Simulation summary

| compound | symmetry | system | functional | volume [Å³/atom] | experimental value |
|---|---|---|---|---|---|
| WCrO6 | P4cc, #103 | - | PET-OMAD-S (machine-learned potential) | 12.7 | - |
| chalcopyrite copper aluminum selenide | I-42d, #122 | - | PET-OMat-S (machine-learned potential) | 22.2 | volume = 21.54 Å³/atom (diffraction) |
| La4Ni3Sn8 | Pmm2, #25 | - | PBE | 25.1 | - |
| Nb2MoN3 | P-3m1, #164 | - | r2SCAN | 10.5 | - |
| NiSi | P63/mmc | - | GFN1-xTB (tight binding) | 14.2 | NiSi (Pnma): volume = 12.09 Å³/atom (diffraction) |
| zinc-blende SiGe | - | (110) biaxial strain, ε = +1.2% | GFN1-xTB (tight binding) | 23.5 | - |
| Sn3SSe5 | R3 | -1.5% biaxial strain in the (0001) plane | PBE+D3(BJ) | 24.7 | - |
| Ta4NbN5 | P-6m2, #187 | - | PET-OMat-S (machine-learned potential) | 11.0 | - |
| LaScBiAlO6 | R3 | - | PET-OMAD-S (machine-learned potential) | 13.0 | - |
| galena (lead monosulfide) | Fm-3m, #225 | - | LDA | 24.5 | volume = 25.98 Å³/atom (200 K, diffraction) |
| rock-salt ScN | Fm-3m | +2.4% biaxial strain in the (001) plane | PET-OMat-S+D3(BJ) (machine-learned potential) | 11.6 | unstrained ScN (Fm-3m): volume = 11.39 Å³/atom (diffraction) |
| KLaNb2O6 | P4/mmm, #123 | - | MACE-MPA-0 (machine-learned potential) | 13.5 | - |
| B2Te5 | I4/m, #87 | - | SCAN | 26.9 | - |
| LiScS2 | P3m1, #156 | (0001) biaxial strain, ε = +1.5% | CHGNet 0.3.0+D3(BJ) (machine-learned potential) | 20.5 | - |
| Hf5S6Se4 | P-3m1 | P-3m1 order with 40% unlike pairs | PBE+D3(BJ) | 22.6 | - |
| Ge3As4 | I-43d | -1.6% biaxial strain in the (001) plane | r2SCAN | 22.9 | - |